Calculated properties

With DFT (r2SCAN), we obtain for MgIBr (P-3m1) an electronic dielectric permittivity εel (r2SCAN meta-GGA) of 3.62. With HSE (33% exact exchange) defect energies in mass action, we obtain for CuI containing 10^15.1 S atoms/cm³, grown at 200 °C and anion richness 0.86 (0 = anion-poor, 1 = anion-rich) (remark: an upper limit) a log10 of the compensating charge concentration in cm⁻³ of 12. Calculations on tetragonal Sr3Sc2O5Cl2 (No. 139) with DFT (r2SCAN) yield an electronic dielectric permittivity εel (r2SCAN meta-GGA) of 3.66. With r²SCAN+rVV10, we obtain for monoclinic Tl2Si4O9 (No. 5) a ΔEf of -2.58 eV per atom. Calculations on Y2Si3O3N4 (P-421m) with PBEsol ΔSCF, scaled to measurement yield an E_abs(Ce³⁺, lowest 4f→5d) of 2.84 eV and a photon energy of Ce(III) 5d-4f luminescence of 2.60 eV. With DFT (r2SCAN), we obtain for the (0001) surface of trigonal Na3Bi4Te8 (No. 164) a work function φ of 5.77 eV. With r²SCAN+rVV10, we obtain for the (111) surface of RhSn (Pm-3m) a γ_surf of 0.93 J/m2. Calculations on tetragonal AgAlGeSe4 (No. 82) with r²SCAN+rVV10 yield a V/N of 25.4 Å^3/atom.